When TaKO3 (R-3, No. 148) is calculated with PBEsol, the theoretical smallest direct gap is 4.703 eV. Measurements on TaKO3 (Pm-3m) find a smallest direct gap of 4.35 eV (single crystal, spectroscopic ellipsometry). We ran LDA on CsSrH2F (P4/mmm) (+3% biaxial strain in the (001) plane) and found that its theoretical smallest direct gap is 2.334 eV. When BaMgS2 (Cmcm) is calculated with HSE03, the theoretical smallest direct gap is 3.217 eV. When BaS2 (Immm, No. 71) is calculated with PBE0-1/3, the theoretical smallest direct gap is 3.879 eV. We ran r²SCAN+D3(BJ) on ScTaO4 (C2/c) and found that its theoretical smallest direct gap is 4.470 eV. We ran HSE06 on TaRb2FrO4 (I-42m, No. 121) (+2% biaxial strain in the (001) plane) and found that its theoretical smallest direct gap is 4.768 eV. We ran DD-RSH-CAM on carobbiite (KF) (+1.6% biaxial strain in the (111) plane, other dimensions held) and found that its theoretical smallest direct gap is 12.36 eV. When unstrained KF (Fm-3m) is measured, the band gap is 10.5 eV. When CuAuRb2Se2 (C2/m, No. 12) (-1% uniaxial strain along [001]) is calculated with HSE06, the theoretical smallest direct gap is 2.355 eV.